DFT results

CoNiGe2 (space group Pmm2, no. 25) by DFT (PBE) -> crystallographic density Dx 8.332 g/cm3, average nearest-neighbor distance 2.402 Å, unit cell dimension a 3.130 Å, b-axis lattice constant 3.427 Å, cell parameter along the c axis 4.885 Å, average distance from the Ge site to its 6 nearest neighbors 2.458 Å
Sr2TiCrO6 (space group P4/mmm, no. 123), ε_biax = -1.5% in the (001) plane by DFT (PBE) -> unit cell dimension a 3.832 Å, cell parameter along the c axis 7.895 Å, crystallographic density Dx 5.315 g/cm3, average nearest-neighbor distance 2.081 Å, smallest first-neighbour distance of chromium 1.916 Å, longest Cr–neighbour distance in the first coordination sphere 1.946 Å
TaNbN2 (space group Pmma, no. 51), -0.5% strain applied along the [010] axis by DFT (r2SCAN) -> unit cell dimension a 5.613 Å, b-axis lattice constant 2.947 Å, cell parameter along the c axis 5.138 Å, crystallographic density Dx 11.80 g/cm3, average nearest-neighbor distance 2.207 Å, smallest first-neighbour distance of tantalum 2.206 Å
Sn3Ge3SeS2Te3 (space group Cm) by HSE06@PBE -> computed VBM–CBM gap 0.76 eV
TaMoN2 (space group P3m1) by SevenNet-l3i5 (machine-learned potential) -> arithmetic mean of the Voigt and Reuss shear moduli 119.3 GPa, Young's modulus (Voigt–Reuss–Hill average) 316.4 GPa, elastic tensor component C11 441.0 GPa, elastic tensor component C12 223.7 GPa, elastic tensor component C13 183.5 GPa, elastic tensor component C33 692.8 GPa
MnCr2O4 (space group Fd-3m), on the lattice of CuCr2O4 by HSEsol -> highest spin moment of any atom 3.897 μB
GeSi5C5Sn (space group Cm, no. 8) by PET-MAD-S 1.6 (machine-learned potential) -> bulk modulus B 172 GPa
α-AgF2 (space group Pbca) by rVV10 -> cell volume per atom 14.2 A^3/atom; vs measured: volume 13.80 Å³/atom (diffraction)